Calculated properties

When NbO$_7$ScSr$_3$ (space group I4mm) is calculated with DFT (PBEsol), the mean atomic volume is 14.0 Å³ per atom.
When AlO$_4$ScZn (space group R3m) ((0001)-plane biaxial strain: -2%) is calculated with PET-MAD-S 1.6 (machine-learned potential), the mean atomic volume is 10.5 Å³ per atom.
When Mn$_2$Ti (space group P6$_3$/mmc) is calculated with DFT-LDA, the mean atomic volume is 11.8 Å³ per atom. When Mn2Ti (P63/mmc) is measured, the volume is 13.27 Å³/atom (diffraction).
When NbO$_8$Ti$_3$ (space group Immm) is calculated with PET-OMat-S (machine-learned potential), the mean atomic volume is 11.1 Å³ per atom.
We ran MACE-MPA-0 (machine-learned potential) on epsilon-FeSi (space group P213) (at 2 GPa) and found that its mean atomic volume is 10.6 Å³ per atom.
We ran PET-MAD-S 1.6 (machine-learned potential) on GeMoSi (space group I4mm) ((001)-plane biaxial strain: +1%) and found that its mean atomic volume is 14.4 Å³ per atom.
We ran PET-OMat-S (machine-learned potential) on Hf$_2$MoN$_4$W (space group C2/m) (uniaxially strained by +2.4% along [010]) and found that its mean atomic volume is 11.1 Å³ per atom.
We ran DFT-LDA on SrMnIn2 (space group I4/mmm) (remark: not the ground state) and found that its mean atomic volume is 24.6 Å³ per atom.